Simulation summary

Formula & Space group & System & Theory & Volume [Å³/atom] & expt. \\
\hline
CaSb$_2$RuO$_6$ & R3 & -4.5% uniaxial strain along [0001] & SevenNet-0 (machine-learned potential) & 14 & - \\
tetragonal SrSnO3 & I4/mcm & at 3 GPa & r2SCAN & 13 & SrSnO3 (Pnma) at ambient pressure: volume = 13.07 Å³/atom (diffraction) \\
ordered Si$_4$Sn$_{0.5}$Ge$_{2.5}$C & Fmm2 & - & PET-OMat-S (machine-learned potential) & 19 & - \\
ludlamite (H$_8$Fe$_3$P$_2$O$_{12}$) & - & - & r2SCAN & 9 & volume = 8.92 Å³/atom (4 K, diffraction) \\
LaHf & Pm$\bar{3}$m & - & AM05 & 27 & - \\
HgGaSe$_2$ & I4/mcm & - & PBEsol & 23 & - \\
rutile TaO$_2$ & - & - & HSE06 & 12 & TaO2 (I41/a): volume = 11.31 Å³/atom (diffraction) \\
ordered Ge$_{0.125}$Si$_{0.875}$ & R$\bar{3}$m & - & LDA & 22 & - \\
ordered AgAl$_{0.5}$Ga$_{0.5}$Te$_2$ & Pc & - & PET-OMat-S (machine-learned potential) & 32 & - \\
Sr$_2$Li$_2$STeF$_2$ & P4mm & - & r2SCAN+rVV10 & 20 & - \\
CdTe & P4$_2$/mnm & - & PET-OMat-S (machine-learned potential) & 38 & CdTe (F-43m): volume = 34.01 Å³/atom (diffraction) \\
1T-NbS$_2$ & - & at 1.5 GPa & r2SCAN+rVV10+SOC & 19 & - \\